| Compound | Symmetry | System | Functional | Remark | Theoretical band-gap energy [eV] | expt. |
|---|---|---|---|---|---|---|
| zinc-blende InP | - | biaxial ε∥ = +2.4%, (110) plane | DFT-PBE | doubtful: the gap is so narrow that the bands may be crossed or inverted | 0.14 | unstrained InP (zinc blende, F-43m): band gap = 1.34 eV (300 K) |
| Ce1 Mg1 | Pm-3m, cubic | +2.4% strain applied along the [001] axis | DFT-PBEsol | - | 0.00 | unstrained Ce1 Mg1 (CsCl type, Pm-3m): band gap = 0 eV (a metal, no gap) |
| Ge1 Mg2 O6 Sn1 | R3, rhombohedral | - | r²SCAN0 | - | 6.15 | - |
| CsBiF4 | R-3m | +1.5% shear strain between [0001] and [1-100] | HSE06@PBE | - | 6.05 | - |
| Li8HfO6 | R-3 | - | HSE06@PBE | - | 7.33 | - |
| Bi1 Fe1 O3 | R3c, rhombohedral | ferromagnetic | AM05 | - | 0.00 | - |
| CsCl-type LiHg | - | - | PBE+D3(BJ) | - | 0.00 | - |
| Ag1 Br1 Cl1 Li1 | P4/mmm, tetragonal | - | PBE+D3 | - | 1.04 | - |
| Co2 Mn1 Ni4 Pt1 | Pmm2, orthorhombic | - | AM05 | - | 0.00 | - |
| wurtzite CdO | - | - | HSE06+D3(BJ) | - | 1.12 | CdO (Fm-3m): optical gap = 2.3 eV (undoped) |
| MgO | Fm-3m | +2.4% biaxial strain in the (001) plane | GW (G₀W₀@PBE) | - | 6.76 | unstrained MgO (rock-salt, Fm-3m): band gap = 7.8 eV (approximate) |
| B6 N5 P1 | P-62m, hexagonal | at a pressure of 6 GPa | rev-vdW-DF2 | - | 0.47 | - |
| delta-TiH2 | - | - | DFT-HSE06 | - | 0.00 | band gap = 0 eV (metallic, no gap) |
| Cu | Fm-3m, cubic | at a pressure of 5 GPa | DFT-PBE | - | 0.00 | Cu (Fm-3m) at ambient pressure: band gap = 0 eV (a metal, no gap) |
| Al1 Ga1 O6 Sc2 | R3, rhombohedral | - | r²SCAN+rVV10 | - | 5.08 | - |
| FeSi-type RuSi | P213 | - | HSE06@PBE | - | 0.53 | band gap = 0.31 eV (activated resistivity) |
| Sr2ZnWO6 | P21/c | +1.5% uniaxial strain along [010], other dimensions held | HSE06@PBE | - | 4.98 | - |
| InCoTeSe | P3m1 | - | DFT-PBEsol | - | 0.00 | - |
| HgS | P63/mmc | - | HSEsol | - | 0.00 | HgS (red, P3121): band gap = 2.07 eV |
| TaW2MoSi8 | P2/m | - | DFT-PBE | - | 0.00 | - |
| Bi1 O3 Ru1 | P4mm, tetragonal | - | DFT-HSE06 | - | 0.00 | - |
| SnSi5 | I-4m2 | - | PBE0 | - | 1.51 | - |
| α-SnO | - | biaxial ε∥ = +2.4%, (001) plane | LAK | - | 0.58 | unstrained SnO (P4/nmm): band gap = 0.7 eV |
| Al4 Cd1 O8 Zn1 | F-43m, cubic | at a pressure of 20 GPa | GLLB-SC | - | 6.23 | - |
| In3P2Sb | P3m1 | -1% biaxial strain in the (0001) plane | DFT-HSE06 | - | 0.00 | - |
| Ge1 S4 Sb2 | - | two-dimensional (2D) nanosheet | PW91 | doubtful: the gap is so narrow that the bands may be crossed or inverted | 0.10 | - |
| YLuF6 | P2/m | - | DFT-PBE | - | 6.97 | - |
| Al1 Ga1 O3 | R3c, rhombohedral | biaxial ε∥ = +1%, (11-20) plane | PBE+D3 | - | 3.44 | Al1 Ga1 O3 (alloy, R-3c): band gap = 6.45 eV (film, XPS energy-loss onset) |
| SnS2 | - | sheet | DFT-PBE | - | 0.84 | - |
| wurtzite ZnO | P63mc | - | optB88-vdW | - | 0.75 | band gap = 3.37 eV (300 K) |
| ordered In0.75Ga0.25P | P3m1, trigonal | +1% strain applied along the [1-100] axis | LAK | - | 1.08 | In0.75Ga0.25P (P63mc): band gap = 1.6 eV (nanostructure, 10 K, photoluminescence assigned to band-to-band emission) |
| MnCoPtNi5 | Immm | - | DFT-PBEsol | - | 0.00 | - |